Calculated properties

At the PBEsol level, CdFeC2O6 (space group R-3) (spins alternating (10-11) planes) shows a volume per atom of 10 A^3/atom.
At the PBEsol level, ZrHgS2 (space group R-3m, rhombohedral) shows a volume per atom of 23 A^3/atom.
According to HSE06, Co4In3Ni3 (space group P3m1, trigonal) (remark: doubtful: it relaxed to a cell whose proportions differ from the given one's by over 8%) has a volume per atom of 16 A^3/atom.
At the PET-MAD-S 1.6 (machine-learned potential) level, Mg3Cd2ZnS6 (space group P-4m2, tetragonal) shows a volume per atom of 23 A^3/atom.
At the PBEsol level, MgYCu4 (space group F-43m, cubic) shows a volume per atom of 15 A^3/atom.
At the PBEsol level, Ga2Te3 (space group I41md) shows a volume per atom of 34 A^3/atom.
At the HSE06 level, BaHfSb2O8 (space group C2/m, monoclinic) (+0.75% equibiaxial strain in (001)) shows a volume per atom of 18 A^3/atom.
At the HSE06 level, CaIn2Te4 (space group I422) (-3% biaxial strain in the (001) plane) shows a volume per atom of 33 A^3/atom.
When C2N2S2Se (Pnma) at ambient pressure is measured, the volume is 20.39 Å³/atom (diffraction). According to r2SCAN+D3(BJ), C2N2S2Se (space group Pnma) (at 0.5 GPa) has a volume per atom of 19 A^3/atom.
According to HSE06, Pb2TiO3F2 (space group P4/nmm) has a volume per atom of 14 A^3/atom.
Experimentally, C10H4Br2N4S4 (P21/c) at ambient pressure has a volume of 15.41 Å³/atom (296 K, diffraction). At the LDA level, C10H4Br2N4S4 (space group P21/c, monoclinic) (at 4 gigapascals) shows a volume per atom of 12 A^3/atom.
At the r2SCAN level, Fe3IrN (space group Pm-3m, cubic) (remark: doubtful) shows a volume per atom of 11 A^3/atom.